DFT results

At the hybrid DFT (HSE06) level, CdZnSSe (Pmn2$_1$, orthorhombic) shows a unit-cell parameter a of 4.094 Å, a b lattice parameter of 7.087 Å, a c of 6.690 Å, a density of 4.941 g/cc, a ⟨d$_{NN}$⟩ of 2.426 Å and a shortest interatomic distance of 2.340 Å. According to revTPSS, Si-site Sn ($\mathrm{Sn_{Si}}$) (3-fold site) in Yb$_3$Si$_5$ (P31m, trigonal) (1 out of 15) has a D(E) averaged from about 0.4 eV below to about 0.4 eV above E$_F$ of 0.391 states/eV per atom. According to DFT-LDA, the (100) surface of BeZn3S4 (I-42m) (10.5 Å film) has an IP of 6.52 eV. At the DFT (r2SCAN) level, Cu-site Au ($\mathrm{Au_{Cu}}$) (site 2 of 3) in Y$_6$CoCu$_5$ (C2/m, monoclinic) (1 out of 10) shows a D(E) averaged from about 0.4 eV below to about 0.4 eV above E$_F$ of 0.659 states/eV per atom. At the HISS level, neutral antisite Ca on the La sublattice ($\mathrm{Ca_{La}}$) in CaLa$_2$CoO$_6$ (R-3, rhombohedral) (supercell of 30 atoms) shows a total spin moment per cell of 4 Bohr magnetons and a maximum atom-resolved spin moment of 2.112 Bohr magnetons. According to hybrid DFT (HSE06), CaPbOPo (P4/nmm, tetragonal) has a calculated band-gap energy of 1.62 eV. According to hybrid DFT (HSE06), the WC-type ZrSe(11-20) surface (P-6m2, hexagonal) (15.9 Å thick film) has a CBM depth below vacuum of 3.17 eV. According to DFT (PBEsol), Er substituting for Gd in Gd3S4 (I-43d) (16.7% Er) has a D(E) averaged from about 0.4 eV below to about 0.4 eV above E$_F$ of 2.135 states/eV per atom, a spin polarisation of the electronic states near the Fermi level of -92.15 %, a total spin moment per cell of 36.15 Bohr magnetons and a maximum atom-resolved spin moment of 6.744 Bohr magnetons. At the DFT (r2SCAN) level, the Ca$_2$AlGeAs(010) surface (P2$_1$/m, monoclinic) (12.7 Å thick film) shows an IP of 3.78 eV. According to r²SCAN+SOC, the (001) surface of TiIn (Pmma) (10.2 Å film) has a calculated band-gap energy of 0.00 eV. At the DFT (r2SCAN) level, Ge-site P ($\mathrm{P_{Ge}}$) (site 6 of 8) in SnSi$_3$Ge$_4$ (Pm, monoclinic) (1 out of 16) shows a unit-cell parameter a of 6.942 Å, a b lattice parameter of 4.050 Å, a c of 13.26 Å, an avg. dopant–NN distance (4 neighbors) of 2.450 Å and a volumetric strain based on volume per atom of -0.354 %. According to hybrid DFT (HSE06), a N(O) center (site 4 of 4) in triclinic RbSO₄F (P-1) (substitution level 1/16) has a substitution energy E$_{sub}$ of 2.00 eV. According to hybrid DFT (HSE06), MgSc$_2$B$_6$ (P6/mmm, hexagonal) has a formation energy from the elements of -0.66 eV/atom. At the DFT (PBEsol) level, the TaNiP(010) surface (Pnma, orthorhombic) (3.6 Å thick film) shows a work function φ of 4.63 eV. According to hybrid DFT (HSE06), neutral antisite Al on the Ag sublattice ($\mathrm{Al_{Ag}}$) (next to 2 Ag, 6 Al and 4 Co) in Co$_3$Ag$_2$Al$_3$ (C2, monoclinic) (supercell of 32 atoms) has a D(E) averaged from about 0.4 eV below to about 0.4 eV above E$_F$ of 0.221 states/eV per atom, a spin polarisation of the electronic states near the Fermi level of -3.49 %, a total spin moment per cell of 19.82 Bohr magnetons and a maximum atom-resolved spin moment of 1.840 Bohr magnetons. At the DFT (r2SCAN) level, Sn-site Mo ($\mathrm{Mo_{Sn}}$) in Cd$_2$SnO$_4$ (Pbam, orthorhombic) (1 out of 4) shows a unit-cell parameter a of 5.569 Å, a b lattice parameter of 9.952 Å, a c of 3.201 Å, an avg. dopant–NN distance (6 neighbors) of 2.042 Å and a volumetric strain based on volume per atom of -0.100 %. According to rev-vdW-DF2, a (110)-oriented film of LaYInGa (roughly 8 angstroms thick) has a calculated band-gap energy of 0.00 eV. At the GAM level, the (100) surface of LaPtAuAl2 (P4/nmm) (4.4 Å film) shows a D(E) averaged from about 0.2 eV below to about 0.2 eV above E$_F$ of 0.614 states/eV per atom. At the r²SCAN+D3(BJ)-ATM level, the Mg$_3$RuRh$_2$Sn$_3$(10-10) surface (P-62m, hexagonal) (6.5 Å thick film) shows a work function φ of 4.23 eV. According to HSE12s, the Sr$_3$Pd$_2$Sn$_3$(010) surface (C2/m, monoclinic) (9.3 Å thick film) has a D(E) averaged from about 0.2 eV below to about 0.2 eV above E$_F$ of 0.558 states/eV per atom. According to WC, a (001)-oriented film of Pb$_3$S$_2$Br$_2$ (≈8-Å-thick layer with the outermost Br substituted by I, indices in the ordered crystal's lattice basis) has an IP of 5.19 eV. At the hybrid DFT (HSE06) level, the WTi$_2$VC$_4$(11-20) surface (R3m, rhombohedral) (6.0 Å thick film) shows a D(E) averaged from about 0.2 eV below to about 0.2 eV above E$_F$ of 0.282 states/eV per atom. According to SG4, a neutral vacant Ir site ($\mathrm{Va_{Ir}}$) (site 3 of 3) in Ta$_3$Ir$_5$ (Cmmm, orthorhombic) (Ir-rich limit, 32-atom supercell) (remark: doubtful: it includes the strain energy of another functional's geometry) has an E$_f$ of 3.16 eV. According to MS0, the BaMg$_2$AgZn(100) surface (I4mm, tetragonal) (6.8 Å thick film) has a work function φ of 3.08 eV. At the MS0 level, the HfZrAg(110) surface (P4/mmm, tetragonal) (6.8 Å thick film) (remark: doubtful: it includes the strain energy of another functional's geometry) shows a specific surface energy of 1.92 J m⁻². At the hybrid DFT (HSE06) level, Cd$_6$SSe$_5$ (P31m, trigonal) shows a unit-cell parameter a of 7.478 Å and a c of 7.035 Å. At the hybrid DFT (HSE06) level, Hf-site Ta ($\mathrm{Ta_{Hf}}$) in Hf$_2$ZrIr$_9$ (P4/mmm, tetragonal) (1 out of 4) shows a D(E) averaged from about 0.4 eV below to about 0.4 eV above E$_F$ of 0.445 states/eV per atom. According to HSE12s, a two-dimensional crystal of InGaSe$_2$ (Pmma, orthorhombic) (1 layer thick) has an IP of 6.36 eV. According to vdW-DF2, Ba-site Y ($\mathrm{Y_{Ba}}$) in BaPdTe (P6$_3$/mmc, hexagonal) (1 out of 8) (remark: doubtful: it includes the strain energy of another functional's geometry) has a substitution energy E$_{sub}$ of 2.05 eV. At the DFT (r2SCAN) level, Fr$_3$OI (P6$_3$/mmc, hexagonal) shows a m$_e$* of 0.27 m_0. According to DFT (PBEsol), the Pb$_2$HgO$_2$Cl$_2$(010) surface (C2/m, monoclinic) (7.8 Å thick film) has a specific surface energy of 0.33 J m⁻². At the r²SCAN+D3(BJ)-ATM level, Mg2GeO4 (R-3) shows a one-third of the trace of the high-frequency dielectric tensor of 2.655, a long-wavelength index of refraction (isotropic average) of 1.630 and a n$_e$ − n$_o$ of 0.018. Measurements on Mg2GeO4 (Fd-3m) find a refractive index of 1.769 (powder, at 589 nm, grain immersion in white light).